OFR2 gives Mg3Sc (space group P63/mmc) an energy of formation of -0.04 eV per atom.
optPBE-vdW predicts that Y6P3TeS2 (space group C2/m) has a volume of 23.6 Å³ per atom.
r²SCAN predicts that LuNaS2 (space group R-3m) has a static permittivity of 12.1.
PET-OMat-S (machine-learned potential) predicts that RhNb2Si2 (space group P4/mbm) has a bulk modulus of 190 GPa.
rVV10 predicts that AgBS2 (space group C2/c) (under biaxial strain of -2% in the (001) plane) (remark: without LO-TO splitting) has a top optical phonon of 778 cm⁻¹.
SOGGA predicts that ordered BeS0.5Se0.5 (space group P-4m2) (at a pressure of 4.5 GPa) has a lowest optical phonon at the zone centre (negative if imaginary) of 173.2 cm⁻¹.
HSE06 predicts that hexagonal CdS has a computed band gap of 1.99 eV. As measured, CdS (P63mc) has a band gap of 2.42 eV.
vdW-DF2 gives CuRuTi2 (space group Fm-3m) a density of states within about 0.2 eV of the Fermi level of 0.922 states/eV per atom and a mean Fermi velocity of 2.738 10⁵ m/s.
rev-vdW-DF2 gives HfNb2TaC4 (space group P3m1) a computed band gap of 0.00 eV.
rSCAN gives MgRhPdZn (space group F-43m) a volume of 14.3 Å³ per atom.
PBEsol predicts that Rh2Ir7 (space group P-31m) has a density of states within about 0.2 eV of the Fermi level of 0.997 states/eV per atom, a shear modulus (Hill average) of 230.2 GPa, a Young's modulus (Hill average) of 571.3 GPa, an elastic constant C11 of 701.5 GPa, an elastic constant C12 of 216.5 GPa and an elastic constant C13 of 186.1 GPa.
r2SCAN+D3(BJ) gives antifluorite Li2Te (under biaxial strain of -1.5% in the (001) plane) a computed band gap of 2.81 eV.
PBEsol gives ordered Ge0.5Si0.5O2 (space group Cmmm) a lowest optical phonon at the zone centre (negative if imaginary) of 181.5 cm⁻¹, a mean lattice thermal conductivity at 300 K of 49.20 W/(m K) and a mean lattice thermal conductivity at 300 K with a single isotope of each element of 51.59 W/(m K).
r2SCAN+rVV10 gives TlCdAs3O6 (space group R3) a computed band gap of 2.99 eV.
HSE06 gives Sn2Pt5 (space group P4/mmm) (remark: doubtful: it includes the strain energy of another functional's geometry) an energy of formation of -0.53 eV per atom.
PET-OMat-S (machine-learned potential) predicts that Au2MgSrSi2 (space group P-3m1) (using the SrMgCu2Si2 cell parameters) (remark: without LO-TO splitting) has a top optical phonon of 341 cm⁻¹.